How well do first-principles methods describe LiO2 (Fm-3m)?

### Lattice constant a
| source | value | notes |
|---|---|---|
| experiment | 4.689 Å | diffraction |
| DFT (r2SCAN) | 4.568 Å | calculated |

### Volume
| source | value | notes |
|---|---|---|
| experiment | 8.59 Å³/atom | diffraction |
| MACE-MPA-0 (machine-learned potential) | 10.1 Å³/atom | calculated |
| hybrid DFT (HSE06) | 7.79 Å³/atom | calculated |
| HSEsol | 7.506 Å³/atom | calculated |
| DFT (PBEsol) | 7.862 Å³/atom | calculated |
| DFT-LDA | 7.489 Å³/atom | calculated |
| DFT (r2SCAN) | 7.945 Å³/atom | calculated |